{"formula": "LaPdBi2", "case": "(101) film, about 8 Å thick (on the ordered crystal's own axes), with Pb for the outermost Bi", "xc": "DFT (r2SCAN)", "DOS near EF (about ±0.2 eV) [states/eV per atom]": 0.398}
{"formula": "Ga6Ni5(001) surface", "sg": "Immm", "case": "slab thickness = 17.8 Å", "xc": "GAM", "DOS near EF (about ±0.2 eV) [states/eV per atom]": 0.437}
{"formula": "wurtzite AlAs", "sg": "P63mc", "xc": "hybrid DFT (HSE06)", "CBM effective mass [m₀]": 0.30, "lab value": "AlAs (F-43m): electron mass 0.71 m_e (density-of-states, X minimum)"}
{"formula": "HfTiMoCo", "sg": "F-43m", "case": "(110) surface, 4.4 Å film", "xc": "DFT (r2SCAN)", "surface energy σ [J/m²]": 2.24}
{"formula": "In2GaN3", "sg": "P-4m2", "case": "neutral In vacancy (site 2 of 3), 48-atom cell", "xc": "N12", "calculated energy separation between the highest filled and lowest empty states [eV]": 0.000}
{"formula": "Sc4GaC2Sb", "sg": "P-6m2", "case": "(11-20) surface, 5.0 Å film", "xc": "DFT (r2SCAN)", "surface energy σ [J/m²]": 1.54}
{"formula": "Sc6SiS5(010) surface", "sg": "C2/m", "case": "slab thickness = 16.5 Å", "xc": "hybrid DFT (HSE06)", "work function Φ [eV]": 2.84}
{"formula": "SiC", "sg": "P3m1", "case": "Nb-on-Si substitution (site 3 of 5), on 1 of 35 sublattice sites", "xc": "DFT (PBEsol)", "calculated width of the largest electronic gap close to EF [eV]": 1.673, "calculated energy separation between the highest filled and lowest empty states [eV]": 0.000, "lab value": "undoped SiC (4H, P63mc): band gap 3.25 eV (indirect)"}
{"formula": "AlW(001) surface", "sg": "Fd-3m", "case": "slab thickness = 10.9 Å", "xc": "PET-OMAD-S (machine-learned potential)", "surface energy σ [J/m²]": 2.62}
{"formula": "Ta2RuCo5", "sg": "Cmmm", "xc": "DFT (r2SCAN)", "mean atomic volume [A^3/atom]": 12.2}
{"formula": "Al6Co5Ir(010) surface", "sg": "Cmmm", "case": "slab thickness = 12.1 Å", "xc": "hybrid DFT (HSE06)", "calculated VBM–CBM gap [eV]": 0.00}
{"formula": "Sn2Ge5C", "sg": "Pm", "case": "neutral Sn vacancy defect (next to 2 C), 32-atom simulation cell", "xc": "hybrid DFT (HSE06)", "DOS near EF (about ±0.4 eV) [states/eV per atom]": 0.180}
{"formula": "CaF2-type NiSi2", "case": "Cu-on-Si substitution, on 1 of 32 sublattice sites", "xc": "BEEF-vdW", "substitution energy [eV]": -0.65}
{"formula": "CoNbTe2", "sg": "Cmce", "xc": "HSE06+D3(BJ)", "remark": "doubtful: it includes the strain energy of another functional's geometry", "formation energy [eV atom⁻¹]": -0.29}
{"formula": "Ta2Te3", "sg": "C2/m", "xc": "rVV10", "mean atomic volume [A^3/atom]": 27.2, "lab value": "volume 25.83 Å³/atom (diffraction)"}
{"formula": "In3Mg4(001) surface", "sg": "Immm", "case": "slab thickness = 11.1 Å", "xc": "DFT (PBEsol)", "work function Φ [eV]": 3.61}
{"formula": "IrCaSr3O6", "sg": "R-3c", "case": "Cl-on-O substitution, on 1 of 24 sublattice sites", "xc": "MACE-MPA-0 (machine-learned potential)", "substitution energy [eV]": 1.79}
{"formula": "Zn3CdS3Se", "sg": "P3m1", "case": "neutral S vacancy defect (site 3 of 6), pure-element reservoirs, 48-atom supercell", "xc": "DFT (PBEsol)", "defect formation energy [eV]": 3.40}
{"formula": "Ti4ZrHfN6", "sg": "P3m1", "case": "neutral N vacancy defect (site 2 of 6), 48-atom simulation cell", "xc": "SOGGA", "DOS near EF (about ±0.4 eV) [states/eV per atom]": 0.404}
{"formula": "ScY2H3I6", "sg": "Cm", "xc": "rVV10", "remark": "doubtful", "CBM effective mass [m₀]": 1.41}
{"formula": "Sn2Cu(111) surface", "sg": "Fm-3m", "case": "slab thickness = 11.1 Å", "xc": "HSEsol", "work function Φ [eV]": 4.22}
{"formula": "Nb5TaB8", "sg": "C2", "xc": "DFT (r2SCAN)", "mean atomic volume [A^3/atom]": 10.4}
{"formula": "Zn7S4Te3", "sg": "R3m", "case": "neutral S vacancy defect (site 2 of 4), pure-element reservoirs, 42-atom supercell", "xc": "MACE-MPA-0 (machine-learned potential)", "defect formation energy [eV]": 3.65}
{"formula": "Bi2PbTeSe3", "sg": "P2/m", "xc": "hybrid DFT (HSE06)", "remark": "doubtful: it includes the strain energy of another functional's geometry", "E_mix (ref. PbBi2Te4 and PbBi2Se4, both R-3m) [meV/atom]": -13.04}
{"formula": "CeSbTe", "case": "(001)-oriented slab, slab thickness of about 9 Å", "xc": "PBEsol+SOC", "work function Φ [eV]": 4.46}
{"formula": "Nb2Zr2CN", "sg": "P4mm", "case": "neutral Zr vacancy defect (next to 1 N), pure-element reservoirs, 24-atom supercell", "xc": "DFT (r2SCAN)", "defect formation energy [eV]": 2.94}
{"formula": "ThBaK2S4", "sg": "P2/m", "case": "Sb-on-S substitution (next to 2 Ba, 3 K and 1 Th), on 1 of 16 sublattice sites", "xc": "DD-r²SCANH", "calculated energy separation between the highest filled and lowest empty states [eV]": 1.957, "total spin moment ms of the cell [Bohr magnetons]": 1, "maximum local spin moment [Bohr magnetons]": 0.518}
{"formula": "Ta2HfTe6", "sg": "C2/m", "xc": "r²SCAN+D3(BJ)", "lattice parameter a [Å]": 15.06, "cell length b [Å]": 3.763, "length of lattice vector c [Å]": 9.517, "density ρ [g/cm^3]": 8.589, "mean nearest-neighbour (NN) spacing [Å]": 2.794, "lattice angle β of the conventional cell [deg]": 110.6}
{"formula": "YPt4Ge", "sg": "Pmma", "case": "(001) surface, 13.7 Å film", "xc": "HISS", "DOS near EF (about ±0.2 eV) [states/eV per atom]": 0.283}
{"formula": "HgCd3S3Se(010) surface", "sg": "Cm", "case": "slab thickness = 4.2 Å", "xc": "hybrid DFT (HSE06)", "calculated smallest direct gap [eV]": 2.960}
{"formula": "cattierite (CoS2)", "case": "neutral Co vacancy defect, 24-atom simulation cell", "xc": "DFT (PBEsol)", "DOS near EF (about ±0.4 eV) [states/eV per atom]": 0.580, "spin polarization P close to the Fermi level [%]": 14.64, "total spin moment ms of the cell [Bohr magnetons]": 3.247, "maximum local spin moment [Bohr magnetons]": 0.545}
{"formula": "Ag2ThNa2Se4(001) surface", "sg": "C2/m", "case": "slab thickness = 13.9 Å", "xc": "HISS", "VBM depth below vacuum [eV]": 4.67}